Computed values

DFT (PBEsol) gives W₂HfSi₆ (space group C2/m, monoclinic) a mean atomic volume of 14.3 A^3/atom.
PET-OMat-S+D3(BJ) (machine-learned potential) predicts that Zr₃Si₃N₈ (space group R-3m, rhombohedral) has a mean atomic volume of 10.9 A^3/atom.
DFT-LDA predicts that SbNbO₄ (space group Cmmm, orthorhombic) has a computed energy band gap of 0.32 eV. Experiment gives SbNbO4 (Pna21) a band gap of 3.1 eV (powder, diffuse reflectance).
r2SCAN meta-GGA predicts that CdHgS2 (space group Cm) (+1% uniaxial strain along [100], other dimensions held) has a mean NN distance of 2.561 Å, a shortest Cd–X distance (X in the first shell) of 2.555 Å and a maximum first-shell bond length around cadmium of 2.564 Å.